First-principles data

We ran PBEsol on Zn4Sc3Si4 (No. 71) (-2.4% [010] uniaxial strain) and found that its computed band gap is 0.0 eV.

We ran PBEsol+DMFT on Ni5Fe3 (No. 166) and found that its computed band gap is 0.0 eV.

We ran HSE06 on GaZr (No. 63) and found that its computed band gap is 0.0 eV.

When PbGe2Si5 (Pmm2) is calculated with PBE0, the computed band gap is 1.0 eV.

In experiments on unstrained Bi2Se3 (quintuple-layer structure, R-3m), the band gap is 0.3 eV (ARPES). We ran HSE06 on guanajuatite (bismuth selenide) ([010]–[001] shear strain: +2.25%) and found that its computed band gap is 1.5 eV.

We ran PBE0 on Al2ScLaO6 (No. 164) (+0.5% [11-20] uniaxial strain) and found that its computed band gap is 5.8 eV.

When Sc2OS2 (No. 129) (+2.4% biaxial strain parallel to (001)) is calculated with HSE06, the computed band gap is 0.8 eV.

We ran HSE06 on ReTa4Te10 (No. 8) (-2% biaxial strain parallel to (001)) and found that its computed band gap is 0.0 eV.

When C10H8BrP3O2 (No. 11) is calculated with B1WC, the computed band gap is 3.3 eV.

When C2F6Zn (No. 14) (external pressure of 2 GPa) is calculated with r2SCAN+D3(BJ), the computed band gap is 6.4 eV.

We ran HSE06 on AgCu (R-3m) and found that its computed band gap is 0.0 eV.

When CrTi6Sb2 (No. 38) (external pressure of 3 GPa) is calculated with PBEsol, the computed band gap is 0.0 eV.

When VBaAs2O8 (No. 12) (-0.5% biaxial strain parallel to (001)) is calculated with HSE06, the computed band gap is 2.8 eV.

We ran optB86b-vdW on Ga3Ag4MgSr2 (No. 115) and found that its computed band gap is 0.0 eV.

When YNiCu (Pmma) (+2% biaxial strain in the (100) plane) is calculated with r2SCAN, the computed band gap is 0.0 eV.

We ran sX-LDA on BiAlSiS (No. 156) and found that its computed band gap is 0.2 eV.